Computed values

[r2SCAN+U] CuFe5O8 (space group R-3m, No. 166): largest atom-resolved magnetic moment = 3.91 μ_B, magnetization = 0.39 T, abs((N_↑ − N_↓)/(N_↑ + N_↓)) at EF = 100 %, energetic preference for ferromagnetism over the lowest-lying alternative ordering = -202 meV per magnetic atom [experimental value: Cu0.5Fe2.5O4 (alloy, Fd-3m): saturation moment per atom 0.7 μB (saturation magnetization at 10 K)]